Calculated properties

MgCu2-type HfMo2, +1% [110] uniaxial strain by PBEsol => computed energy gap 0.0 eV; vs experimental value: unstrained HfMo2 (Laves): band gap = 0 eV (a metal, no gap)
La2ZnSnO6 in P4/mmm by PBE => computed energy gap 0.9 eV
LiCrRu2 in Fm-3m, ε_biax = -1% in the (001) plane by PBE => computed energy gap 0.0 eV
PbSiC2 in P3m1 by GW (G0W0 from PBE) => computed energy gap 0.8 eV
tetragonal PbTiO3 in P4mm by PBE => computed energy gap 1.7 eV
Ti2MoPtSi4 in Pm, under 4 GPa by PBEsol => computed energy gap 0.0 eV
TiSiN2O in Cc, ε_biax = +2.4% in the (001) plane by HSE06+D3(BJ) => computed energy gap 3.6 eV
zincblende SiC, +1.2% [110] uniaxial strain by HSE06 => computed energy gap 2.4 eV; vs experimental value: unstrained SiC (3C, F-43m): band gap = 2.2 eV (298 K)
W3MoS6Te2 in Pm, ε_biax = -0.75% in the (001) plane by PBE0@PBE => computed energy gap 1.8 eV
InAlAsP in Pmm2, uniaxial ε_[100] = +2%, ε⊥ = 0 by PBE0@PBE => computed energy gap 2.2 eV
K2NiF4-type Ba2PbO4, sheared by +5.4% between the [001] and [110] axes by HSE06@PBE => computed energy gap 2.2 eV; vs experimental value: unstrained Ba2PbO4 (tetragonal, I4/mmm): band gap = 1.7 eV (powder)
Ga3AlP3As in Cm, ε_biax = +1.6% in the (001) plane by HSE06@PBE => computed energy gap 2.0 eV
BaCdMgTeO6 in F-43m by PBE => computed energy gap 0.2 eV
monoclinic K2SnBr6 by HSE06@PBE => computed energy gap 2.8 eV
NaBiH6 in R-3, +1.5% biaxial strain in the (0001) plane, other dimensions held by r2SCAN (remark: doubtful: the gap is so narrow that the bands may be crossed or inverted) => computed energy gap 0.1 eV
Sn3Se4S2, sheet, +2% uniaxial strain in its plane, at right angles to a shortest lattice vector, other dimensions held by GLLB-SC => computed energy gap 1.9 eV
Lu2InGaSe6 in P-6m2, under 1.5 GPa by PBE+D3 => computed energy gap 0.0 eV
La2O2Te in I4/mmm, ε_biax = +2% in the (001) plane by LDA => computed energy gap 1.9 eV
Mg6AlSn in P-6m2 by PBE => computed energy gap 0.0 eV
TiCoCu2 in Pmmm by PW91 => computed energy gap 0.0 eV
BaCaTi2O6 in Fm-3m by PBEsol => computed energy gap 1.8 eV
In2AlAs3 in I-4m2 by LDA (remark: doubtful: the gap is so narrow that the bands may be crossed or inverted) => computed energy gap 0.1 eV
Pb3SSeTe in P3m1 by LDA => computed energy gap 0.2 eV
RuCo3Si8 in R-3m, +2.4% [1-100] uniaxial strain by LDA => computed energy gap 0.0 eV
Ba3ZrTi2O9 in Amm2 by PBE0 => computed energy gap 4.4 eV
cubic SrTiO3, +2% [110] uniaxial strain by PBE => computed energy gap 1.8 eV; vs experimental value: unstrained SrTiO3 (perovskite, Pm-3m): band gap = 3.25 eV (indirect)
Al2AsP in R3m by revPBE => computed energy gap 1.4 eV
rhombohedral perovskite BiAlO3 by PBE => computed energy gap 2.9 eV
Zn3S2Se in P3m1, ε_biax = +1.2% in the (11-20) plane by HSE06@PBE => computed energy gap 2.3 eV
NbP in P-6m2, in the unit cell of MoP by LDA+SOC => computed energy gap 0.0 eV; vs experimental value: unstrained NbP (I41md): band gap = 0 eV (a metal, no gap)
WMoS2Te2 in Cm, ε_biax = +1.5% in the (100) plane by GW (G0W0 from PBEsol) => computed energy gap 0.9 eV
Co4AlSiO8 in F-43m by PBE => computed energy gap 0.0 eV